{"compound": "CuPt-ordered InGaP2", "space_group": "R3m", "system": "(11-20) surface, 6.0 Å film", "method": "MACE-MPA-0 (machine-learned potential)", "surface energy per unit area [J m⁻²]": 0.6}
{"compound": "ordered Ga0.5Al0.5N", "space_group": "#156", "system": "Sc_Al (site 2 of 2), site fraction 1/8", "method": "DFT-PBEsol", "length of lattice vector a [Å]": 3.172, "c-axis lattice parameter [Å]": 10.22, "mean dopant-site bond length (CN = 4) [Å]": 2.042, "relative change in volume per atom [%]": 2.034}
{"compound": "ordered YTa0.5Nb0.5O4", "space_group": "#5", "method": "revTPSS", "remark": "doubtful: it includes the strain energy of another functional's geometry", "mixing energy relative to YNbO4 and YTaO4 in the C2/c structure [meV per atom]": 0.030}
{"compound": "FeCaSi2O6", "space_group": "#15", "method": "DFT-PBEsol", "length of lattice vector a [Å]": 9.937, "length of lattice vector b [Å]": 8.839, "c-axis lattice parameter [Å]": 5.182, "β (conventional cell) [°]": 103.8, "measured": "a = 9.851, b = 9.021, c = 5.252 Å (powder XRD, on the paper's own axes)"}